{"compound": "rutile SnO2", "space_group": "P42/mnm", "method": "LDA (VWN)", "theoretical band gap [eV]": 0.50, "measured": "band gap = 3.7 eV (rutile, 0 K)"}
{"compound": "cuprite dicopper oxide", "system": "+2.4% biaxial strain in the (110) plane", "method": "DFT (LDA)", "hole effective mass (harmonic mean over directions) [mₑ]": 0.343, "measured": "unstrained Cu2O (cuprite, Pn-3m): hole mass = 0.7 m_e (single crystal, 1.2 K, magneto-absorption up to 32 T with exciton level fit)"}